AgH4AsO4 in P2/m | vdW-DF2 | CBM effective mass: 0.69 mₑ
HfS2 (hafnium disulfide), two-dimensional crystal, +3% biaxial strain in its plane | GGA-PBEsol | lowest optical phonon frequency at Γ (imaginary shown as negative): 141.6 cm^-1
Nb2SnO6 in P-3m1 | r²SCAN | theoretical minimum direct band gap: 1.462 eV
BN (boron nitride) in P-6m2, +0.75% shear strain between [1-100] and [0001] | GFN1-xTB (tight binding) | elastic strain energy: -0.001 meV/atom | shear stress: 0.002 GPa
Hf2Zr2SnS10 in P-3m1, -0.75% biaxial strain in the (0001) plane | PBE+D3(BJ) | CBM effective mass: 0.57 mₑ
ordered Si0.5Sn0.5 in P-3m1 | PW91 | electronic density of states near the Fermi level (within about 0.2 eV): 0.288 states/eV per atom
SiC (silicon carbide) in Amm2, +3% biaxial strain in the (001) plane | GGA-PBE | theoretical minimum direct band gap: 0.312 eV [measured: unstrained SiC (3C, F-43m): smallest direct gap = 6.0 eV (298 K)]
Hg3NiO4 in P6_3mc | PBE+U | atomic volume: 16.5 Å^3/atom
BiIn2SbTe6, two-dimensional crystal, -1% uniaxial strain along a shortest lattice vector | HSEsol (remark: doubtful: the step to a band edge, which was taken from another method's bands, may not hold here) | theoretical band gap E_g: 0.42 eV
rhombohedral BTO, +1.2% biaxial strain in the (0001) plane | DFT-LDA | directional harmonic mean hole mass ⟨1/m_h*⟩⁻¹: 1.276 mₑ | elastic strain energy: 3.576 meV/atom | ⟨σ_∥⟩ (tension positive): 4.137 GPa
InGa2N3 in P63/mcm | rev-vdW-DF2 | density: 4.768 g/cm³ | average distance from each atom to its closest neighbor: 1.887 angstrom | cell length a: 5.756 angstrom | mean bond length between the Ga site and its 3 nearest neighbours: 1.852 angstrom
cubic Laves phase YPt2 | PET-MAD-S 1.6 (machine-learned potential) | longitudinal sound speed in the polycrystalline material: 4.157 km/s | shear sound speed (polycrystalline): 2.229 km/s | elastic Debye temperature θ_D: 279.9 K
ZrTiGeSi3 in C2 | r²SCAN (remark: doubtful: it includes the strain energy of another functional's geometry) | formation energy per atom: -0.46 eV per atom
Pt2AgZn in Pmmm, -1% biaxial strain in the (100) plane | GGA-PBEsol | maximum distance from Pt to its first-shell neighbors: 2.999 angstrom | strain perpendicular to the (100) plane: 1.018 %
ordered AlP0.75As0.25 in R3m, +1% uniaxial strain along [11-20] | r2SCAN+D4 | CBM effective mass: 0.34 mₑ
beta-quartz silica, +2% biaxial strain in the (0001) plane, other dimensions held | WC | theoretical minimum direct band gap: 5.736 eV [measured: unstrained SiO2 (P42/mnm): optical gap = 8.75 eV (single crystal, 290 K, optical absorption threshold)]
NiSi2 in Fm-3m | r²SCAN | atomic volume: 13.0 Å^3/atom [measured: volume = 13.17 Å³/atom (diffraction)]
CaFCl in P6_3/mmc | PBE+D3(BJ) | atomic volume: 18.2 Å^3/atom [measured: CaFCl (P4/nmm): volume = 17.23 Å³/atom (diffraction)]
SrBaRu2O6 in Fm-3m, at 2 GPa | GGA-PBEsol | net spin moment: 0.30 Bohr magnetons per atom
In2Ga2P3As in R3m | GFN1-xTB (tight binding) | atomic volume: 24.3 Å^3/atom
Ti2RuFeO6 in R3, -2.25% uniaxial strain along [11-20] | r²SCAN | theoretical minimum direct band gap: 0.864 eV
BaSrTi2O6 (BST50) in P4mm, -1.5% biaxial strain in the (001) plane | PBE0 | theoretical minimum direct band gap: 4.652 eV [measured: BaSrTi2O6 (alloy, Pm-3m): smallest direct gap = 3.96 eV (film, optical transmittance)]
SiSe2 (silicon diselenide) in P4_2/mnm | r²SCAN | electronic density of states near the Fermi level (within about 0.2 eV): 0.049 states/eV per atom
anatase-type tin dioxide in I4_1/amd, +1% uniaxial strain along [001] | PET-OMat-S (machine-learned potential) | elastic strain energy: 0.507 meV/atom | uniaxial stress σ (positive in tension): 1.150 GPa